Computed values

copper monosulfide (F-43m, #216) | r²SCAN | volume per atom: 17 Å3/atom; vs expt.: CuS (P63/mmc): volume = 17.01 Å³/atom (diffraction)